ordered Mg$_{0.25}$Cd$_{0.75}$PtIn (space group P$\bar{4}$3m) / DFT (r2SCAN) / volume: 21.6 Å³ per atom
chalcopyrite LiGaTe2 (space group I-42d) / PET-OMAD-S (machine-learned potential) / volume: 29.3 Å³ per atom
GaP (space group I4mm) / DFT (r2SCAN) / volume: 18.0 Å³ per atom; vs measured: GaP (F-43m): volume 20.24 Å³/atom (diffraction)
KCa$_{2}$InBr$_{6}$ (space group R3) / DFT (r2SCAN) / volume: 35.0 Å³ per atom
Al$_{7}$P$_{4}$Sb$_{3}$ (space group R3) / BEEF-vdW / volume: 24.5 Å³ per atom
ScCu$_{4}$Cd (space group F$\bar{4}$3m), biaxial ε$_{∥}$ = +1.2%, (110) plane / hybrid DFT (HSE06) / volume: 15.0 Å³ per atom
Y$_{4}$OS$_{3}$ (space group Cmmm) / DFT (PBEsol) / volume: 18.7 Å³ per atom
ordered Hg$_{0.5}$Zn$_{0.5}$Se$_{0.625}$S$_{0.375}$ (space group P1) / Stillinger-Weber (force field) / volume: 24.2 Å³ per atom
ordered WSi$_{0.75}$Ge$_{1.25}$ (space group Imm2), 5 GPa / BEEF-vdW / volume: 14.4 Å³ per atom
ordered CdS$_{0.75}$Te$_{0.25}$ (space group Pmn2$_{1}$) / DFT (r2SCAN) / volume: 27.6 Å³ per atom
Nb$_{2}$VAu$_{9}$ (space group P$\bar{3}$m1) / DFT (PBEsol) / volume: 17.2 Å³ per atom
NiAgIn (space group Imma) / SevenNet-0 (machine-learned potential) / volume: 18.6 Å³ per atom